Al4GaNP4 (Imm2, #44), +2% uniaxial strain along [001]
functional: TASK
remark: doubtful: the differences between the cells may be largely numerical noise or rounding
effective mass of electrons: 0.29 m₀

Sr3Fe2CuO8 (Pmmm, #47)
functional: HSE06
net magnetic moment μ: 0.6 μB per atom

Ba2MgAgAl4 (C2/m), -0.8% uniaxial strain along [010]
functional: r2SCAN
volume: 28 Å³/atom

Fe6CoMn2Ni3 (P4mm, #99)
functional: r2SCAN
remark: doubtful: it includes the strain energy of another functional's geometry
formation energy: 0.1 eV atom⁻¹

C10H2I2O2S2 (P21/c), at 1.5 GPa
functional: HSE12
remark: doubtful
effective mass of electrons: 2.08 m₀

Ti2Au3 (Cmcm), on the lattice of Ti2Pd3
functional: PBEsol
calculated bandgap: 0.0 eV

LiScNbCoCu2Al3 (Pm)
functional: PET-OMat-S (machine-learned potential)
volume: 15 Å³/atom

C6H6S6 (P21/c, #14)
functional: HSE06+D3
a-axis length: 8.100 Å
unit cell dimension b: 6.162 Å
c-axis lattice parameter: 10.38 Å
crystal density: 1.779 g/cm^3
average distance from each atom to its closest neighbor: 1.311 Å
β (conventional cell): 103.0 deg
measured: a = 8.111, b = 6.146, c = 10.242 Å (293 K, X-ray diffraction, on the paper's own axes)

lithium hexafluorotantalate (P42/mcm, #132)
functional: SG4
volume: 12 Å³/atom

Ti6C3N2 (C2/m, #12), -3% biaxial strain in the (010) plane
functional: LDA (VWN)
N(E) within ~0.4 eV of EF: 0.346 states/eV per atom

V2GaC MAX phase, +2.4% biaxial strain in the (10-10) plane, other dimensions held
functional: PBEsol
N(E) within ~0.2 eV of EF: 0.593 states/eV per atom
energy relative to the unstrained structure: 18.35 meV atom⁻¹
half-trace of the in-plane stress tensor (compression negative): 9.978 GPa

Ba3Ag2Bi4 (C2/m)
functional: HSE06
remark: without LO-TO splitting
highest-frequency Γ mode without LO–TO splitting: 138 cm⁻¹